First-principles data

Calculations on delta-AuSn (+1.5% [0001]/[11-20] shear strain) with WC yield a near-Fermi-level density of states (DOS, window half-width ≈ 0.2 eV) of 0.319 states/eV per atom and a mean Fermi speed of 11.38 10⁵ m/s.

Calculations on Ge<sub>8</sub>Hf<sub>2</sub>NbW (Pmmm, No. 47) with PET-OMAD-S (machine-learned potential) yield a formation enthalpy of -0.30 eV/atom.

With rev-vdW-DF2, we obtain for As<sub>2</sub>Se<sub>2</sub>SnTe<sub>2</sub> (R3m, No. 160) a formation enthalpy of -0.16 eV/atom.

Calculations on ZnSnPAs (I212121) (-1% biaxial strain in the (001) plane) with DFT-PBE yield a longest center-to-vertex distance in the As coordination polyhedron of 2.631 angstrom and an out-of-plane strain normal to (001) of 0.937 %.

With GW (G0W0@PBEsol), we obtain for YTaO4 (I-4m2) a calculated smallest valence-to-conduction band gap at the same k-point of 4.619 eV. Experimentally, YTaO4 (C2/c) has a band gap of 5.0 eV (transmittance).

With CHGNet 0.3.0 (machine-learned potential), we obtain for O<sub>4</sub>RuV (Cmmm, No. 65) (+2% (001) biaxial strain, out-of-plane dimension fixed) (remark: doubtful: it relaxed to a cell whose proportions differ from the given one's by over 8%) a strain energy of 8.909 meV atom⁻¹ and an average in-plane stress (σ<sub>xx</sub> + σ<sub>yy</sub>)/2 (tensile > 0) of 6.633 GPa.

With DFT-PBE, we obtain for BiRbSe<sub>2</sub> (R-3m, No. 166) a V/N of 33.1 Å^3/atom.

With DFT-PBE, we obtain for AlCa<sub>2</sub>NbO<sub>6</sub> (P4/mmm, No. 123) an arithmetic mean of the Voigt and Reuss shear moduli of 97.60 GPa, a Hill Young's modulus E<sub>H</sub> of 246.1 GPa, a C<sub>11</sub> of 354.0 GPa, a C<sub>12</sub> of 89.66 GPa and a C<sub>13</sub> of 94.07 GPa.

With PET-OMat-S (machine-learned potential), we obtain for Cd<sub>2</sub>S<sub>2</sub>SeZn (I-4m2, No. 119) a lowest ω<sub>opt</sub>(Γ) (< 0 if imaginary) of 44.62 1/cm.

With DFT-PBEsol, we obtain for BaPbZr2O6 (I4mm) a V/N of 14.6 Å^3/atom.

With MACE-MPA-0 (machine-learned potential), we obtain for BrNi<sub>3</sub>PSb<sub>2</sub> (C2, No. 5) (remark: without LO-TO splitting) a highest Γ-point phonon frequency of 345 1/cm.

Calculations on HfMn<sub>2</sub> (P6<sub>3</sub>/mmc, No. 194) with PET-MAD-S 1.6 (machine-learned potential) yield a V/N of 13.8 Å^3/atom. Experimentally, it has a volume of 14.79 Å³/atom (diffraction).

With DFT-PBEsol, we obtain for YSc2InN4 (Cm) (+1.5% uniaxial strain along [100]) a hole conductivity effective mass (directional harmonic mean) of 0.413 m_0, a strain energy of 2.652 meV atom⁻¹ and a tension-positive uniaxial stress of 4.770 GPa.

Calculations on CdHgSSe (R3m, No. 160) (-3% (0001) biaxial strain) with Stillinger-Weber (force field) yield a lowest ω<sub>opt</sub>(Γ) (< 0 if imaginary) of 64.84 1/cm.

With r2SCAN+D3(BJ)-ATM, we obtain for ZnSnF6 (Pm) (+2% biaxial strain in the (100) plane) a conduction-band effective mass of 0.50 m_0.

Calculations on CoPd (P4/mmm) (spins alternating (001) planes) with DFT-PBE yield a near-Fermi-level density of states (DOS, window half-width ≈ 0.4 eV) of 1.460 states/eV per atom, a largest local spin magnetic moment μ<sub>spin</sub> of 1.963 Bohr magnetons and a total energy with respect to the ferromagnetically initialised solution of 59.71 meV per Co atom. In the lab, CoPd (phase not stated) shows an ordered moment of 2 μB (for Co, neutron diffraction).

With DFT-PBE, we obtain for sphalerite zinc monoselenide (-1.2% strain applied along the [110] axis) a V/N of 23.4 Å^3/atom. Experiment gives unstrained ZnSe (F-43m) a volume of 22.55 Å³/atom (diffraction).

Calculations on a sheet of Ti2S3Se with r2SCAN+SOC (remark: doubtful: it includes the strain energy of another functional's geometry) yield a formation enthalpy of -1.45 eV/atom.

With r2SCAN+D4, we obtain for BiLi<sub>5</sub>O (F-43m, No. 216) (at 8 GPa) a calculated energy gap of 1.18 eV.

Calculations on Co<sub>4</sub>NiSi<sub>4</sub>V<sub>3</sub> (Pm, No. 6) with PET-OMat-S (machine-learned potential) yield an arithmetic mean of the Voigt and Reuss shear moduli of 79.51 GPa and a Hill Young's modulus E<sub>H</sub> of 210.0 GPa.

Calculations on C15 Laves phase BaRh<sub>2</sub> with DFT-PBE yield a V/N of 21.0 Å^3/atom.

With rev-vdW-DF2, we obtain for N<sub>2</sub>NbZr (P4/mmm, No. 123) (+2% strain applied along the [001] axis) a near-Fermi-level density of states (DOS, window half-width ≈ 0.2 eV) of 0.442 states/eV per atom, a strain energy of 7.120 meV atom⁻¹ and a tension-positive uniaxial stress of 10.32 GPa.

With PBE+D3(BJ), we obtain for Ti4S7Te (Pm) (+2% biaxial strain in the (001) plane) a strain energy of 7.018 meV atom⁻¹ and an average in-plane stress (σ<sub>xx</sub> + σ<sub>yy</sub>)/2 (tensile > 0) of 2.950 GPa.

With DFT-PBEsol, we obtain for C<sub>6</sub>Nb<sub>5</sub>Ta (P-6, No. 174) (+2% (0001) biaxial strain) (remark: doubtful: the cells may differ in a second way, such as a distortion that only some of them made, so their differences needn't come from the stated change) a near-Fermi-level density of states (DOS, window half-width ≈ 0.4 eV) of 0.608 states/eV per atom, a strain energy of 11.95 meV atom⁻¹ and an average in-plane stress (σ<sub>xx</sub> + σ<sub>yy</sub>)/2 (tensile > 0) of 7.202 GPa.

With DFT-PBEsol, we obtain for hcp zinc metal (+0.75% (11-20) biaxial strain) a calculated energy gap of 0.00 eV. In the lab, unstrained Zn (P63/mmc) shows a band gap of 0 eV (a metal, no gap).

Calculations on CaLaCo2O6 (Fm-3m) with MACE-MPA-0 (machine-learned potential) yield a V/N of 11.3 Å^3/atom.

Calculations on ZrMoN2 (Pnnm) with DFT-PBEsol yield a near-Fermi-level density of states (DOS, window half-width ≈ 0.4 eV) of 0.440 states/eV per atom and a configurational energy relative to the ordered P-3m1 structure containing 25% unlike pairs of -50.38 meV atom⁻¹.

Calculations on InN<sub>6</sub>Sc<sub>5</sub> (P2/m, No. 10) with DFT-PBE yield a V/N of 11.7 Å^3/atom.

With PET-OMat-S (machine-learned potential), we obtain for B<sub>5</sub>GaN<sub>5</sub>Sb (P3m1, No. 156) (remark: doubtful: it includes the strain energy of another functional's geometry) a formation enthalpy of -0.10 eV/atom.

Calculations on a freestanding sheet of GaInSTe<sub>2</sub> with HSEsol yield a calculated energy gap of 0.00 eV.

With DFT-PBEsol, we obtain for alpha-lithium ferrophosphate (remark: not the ground state) a V/N of 10.2 Å^3/atom. In the lab, it shows a volume of 10.41 Å³/atom (293 K, diffraction).

With DFT-PBE, we obtain for LiH (Fm-3m) (+2% uniaxial strain along [111]) (remark: without LO-TO splitting) a highest Γ-point phonon frequency of 571 1/cm. As measured, unstrained LiH (Fm-3m) has a highest zone-centre phonon of 590.4 cm⁻¹ (zone-centre TO phonon).